Simulation summary

Formula, Space group, Case, Theory, Remark, Result, measured
Ge2MoZr2, No. 127, "(100) face, 10.2 Å film", HSE06, -, work function Φ 4.0 eV, -
Al2Co3Mo, No. 123, "(101) face, 10.5 Å film", GGA-PBEsol, -, calculated electronic band gap 0.0 eV, -
AuRh2Sc5, No. 69, "neutral native gold interstitial, 32-atom cell", r²SCAN, -, electronic density of states near the Fermi level (within about 0.4 eV) 0.807 states/eV per atom, -
honeycomb lithium iridate, -, "substitutional bismuth impurity at the iridium site, 1 in 6", rev-vdW-DF2, doubtful: it includes the strain energy of another functional's geometry, ΔE_sub 0.4 eV, -
Cu2MgSe4Si, No. 121, "(100) face, 5.7 Å film", r²SCAN, "doubtful: the cells may differ in a second way, such as a distortion that only some of them made, so their differences needn't come from the stated change", electron affinity 2.9 eV, -
C2Nb3, No. 127, -, r2SCAN-L, -, electronic density of states near the Fermi level (within about 0.4 eV) 0.459 states/eV per atom, -
Al2FeMn, No. 119, "(100) face, 5.4 Å film", HSE06, doubtful: it includes the strain energy of another functional's geometry, surface energy per unit area 1.6 J/m^2, -
AuCrMn2N, No. 3, -, PBEsol+DMFT, -, maximum long-time d-shell magnetic moment in the paramagnetic phase 3.191 Bohr magnetons; largest instantaneous d-shell magnetic moment 3.437 Bohr magnetons, -
K2O6SnTa, No. 225, "substitutional germanium impurity at the tin site, 1 in 4", r²SCAN, -, lattice parameter a 8.012 Å; average distance from the impurity site to the 6 nearest atoms 1.944 Å; atomic volume change ΔΩ/Ω_0 -2.452 %, -
CaPbO3, Pnma, -, HSE06, -, lattice parameter a 5.878 Å; b-axis lattice constant 8.151 Å; c lattice constant 5.651 Å; crystallographic density D_x 7.243 g/cm^3; average nearest-neighbor distance 2.194 Å; minimum distance between any two atoms 2.154 Å, "a = 5.888 Å (powder, neutron diffraction, on the paper's own axes)"
CaMg5P4, No. 164, "neutral phosphorus vacancy (next to 7 Mg), 40-atom cell", r²SCAN, -, mean radial displacement of the defect's first coordination shell (positive outward) -0.020 Å; largest displacement of a host atom 0.283 Å, -
C2In2TaTi3, No. 156, "(11-20) face, 4.7 Å film", GGA-PBEsol, -, surface energy per unit area 2.4 J/m^2, -
Pd7SnP2, Fmmm, "(110) surface, 5.9 Å film", r²SCAN, -, average nearest-neighbor distance 2.447 Å; extent of the slab's atomic coordinates along the surface normal 3.980 Å; minimum distance between any two atoms 2.323 Å, -
AlMg4NbO8, No. 216, "neutral magnesium vacancy, 56-atom cell", GGA-PBEsol, -, net μ_spin per cell 2 Bohr magnetons; largest local spin magnetic moment μ_spin 0.391 Bohr magnetons, -
MgNi2Zr, No. 123, -, PBEsol+DMFT, -, maximum long-time d-shell magnetic moment in the paramagnetic phase 0.075 Bohr magnetons; largest instantaneous d-shell magnetic moment 0.984 Bohr magnetons; m*/m_band 1.195, -
Pb3S5Zn2, No. 12, -, r2SCAN+rVV10, -, calculated largest gap near E_F 0.860 eV; calculated gap between the highest occupied and lowest unoccupied levels 0.860 eV, -
HfTe, No. 187, "(11-20) face, 5.5 Å film", PET-OMat-S (machine-learned potential), -, surface energy per unit area 0.8 J/m^2, -
Mo7Nb9, No. 221, "substitutional zirconium impurity at the niobium site (next to 8 Nb), 1 in 18", HSE06, -, electronic density of states near the Fermi level (within about 0.4 eV) 0.669 states/eV per atom, -
AgIn4Rh5, No. 123, -, optB88-vdW, -, electronic density of states near the Fermi level (within about 0.2 eV) 0.372 states/eV per atom, -
Ag6CaIn6, No. 12, "neutral carbon interstitial, 26-atom cell", r2SCAN-L, -, electronic density of states near the Fermi level (within about 0.4 eV) 0.326 states/eV per atom, -
MgCuInTe3, Cm, "(010) surface, 8.9 Å film", HSE06, -, E_vac − E_VBM 5.6 eV, -
GaMg2, No. 189, "substitutional lithium impurity at the magnesium site (next to 6 Ga and 6 Mg), 1 in 24", r²SCAN, -, lattice parameter a 5.436 Å; c lattice constant 4.646 Å; average distance from the impurity site to the 12 nearest atoms 3.065 Å; atomic volume change ΔΩ/Ω_0 -0.634 %, -
Ta7Cu6, R-3m, "Hf substituting for Ta (12-fold site), 1 in 28", r²SCAN, -, lattice parameter a 4.966 Å; c lattice constant 27.30 Å; average distance from the impurity site to the 12 nearest atoms 2.766 Å; atomic volume change ΔΩ/Ω_0 0.363 %, -
LaRuSi2, No. 11, "(010) face, 6.1 Å film", HISS+SOC, -, work function Φ 3.8 eV, -